DFT results

| Formula | Space group | Case | Method | Remark | Result | expt. |
|---|---|---|---|---|---|---|
| C (carbon) | Fd-3m | uniaxial [110] strain of -1.5%, laterally clamped | r2SCAN+D3(BJ) | - | theoretical energy gap 4.28 eV | unstrained C (diamond, Fd-3m): band gap 5.5 eV (300 K) |
| WC-type tantalum nitride | - | (0001)-plane biaxial strain: -4.5% | PET-MAD-S 1.6 (machine-learned potential) | - | volume 9.9 Å^3/atom | unstrained TaN (P-6m2): volume 10.78 Å³/atom (diffraction) |
| Ga3PAs2 | I-4m2 | - | GFN1-xTB (tight binding) | - | Hill shear modulus 31.87 GPa; VRH-averaged elastic modulus E 81.31 GPa; elastic constant C11 108.5 GPa; elastic constant C12 27.84 GPa; elastic constant C13 45.30 GPa; elastic constant C33 90.09 GPa | - |
| Rb2MnFe3F10 | P-1 | - | PBE+U | - | volume 17.0 Å^3/atom | - |
| MnFe2Pd3Ni6 | Pmm2 | (001)-plane biaxial strain: +2.4% | PET-OMat-S (machine-learned potential) | - | volume 12.6 Å^3/atom | - |
| HfN | P63/mmc | at 15 GPa | GGA-PBE | without LO-TO splitting | highest optical phonon frequency at Γ 697 cm-1 | - |
| BaCdBiF | P4/nmm | +2% [001] uniaxial strain | r²SCAN | without LO-TO splitting | highest optical phonon frequency at Γ 213 cm-1 | - |
| InGa3As4 | P3m1 | - | PET-MAD-S 1.6 (machine-learned potential) | - | volume 24.2 Å^3/atom | - |
| PtCo3V2Si2 | Pm | - | PET-OMat-S (machine-learned potential) | - | Hill shear modulus 50.69 GPa; VRH-averaged elastic modulus E 138.3 GPa; VRH Poisson's ratio 0.364; polycrystalline longitudinal elastic wave velocity vl 5.195 km s⁻¹; S-wave velocity of the polycrystalline material 2.399 km s⁻¹; elastic-constant Debye temperature TD 346.8 K | - |
| SbI2 | - | sheet | GGA-PBE | - | theoretical energy gap 0.00 eV | - |
| Si5C3 | P-43m | - | r2SCAN+D3(BJ) | - | volume 12.4 Å^3/atom | - |
| TaNb3S8 | P2/m | +2% biaxial strain in the (001) plane | PBE+D3(BJ) | - | D(E) averaged from about 0.4 eV below to about 0.4 eV above EF 0.517 states/eV per atom; energy difference ΔE with respect to the unstrained lattice 8.305 meV per atom; ⟨σ∥⟩ (tension positive) 3.562 GPa | - |
| FeNbO2Se2 | P2/m | without spin polarization | r²SCAN | doubtful: it includes the strain energy of another functional's geometry | ΔE relative to the FM-initialized calculation 934.8 meV per Fe atom | - |
| Mn2NiO3 | P-3m1 | -2.4% uniaxial strain along [0001], other dimensions held | rigid-ion Morse (force field) | - | energy difference ΔE with respect to the unstrained lattice 4.995 meV per atom; axial stress under uniaxial loading (tensile positive) -6.541 GPa | - |
| Y2GaAl3N6 | P3m1 | lattice fixed to that of Sc2GaAl3N6 | DFT-LDA | - | avg. NN distance rNN 2.061 Å; ⟨d⟩ from the Y site to its 6 NNs 2.239 Å | - |
| β-TaNO | P2_1/c | uniaxial [100] strain of +1.5%, laterally clamped | DFT-LDA | - | theoretical lowest direct bandgap 2.096 eV | unstrained TaNO (P21/c): smallest direct gap 2.67 eV (powder, optical) |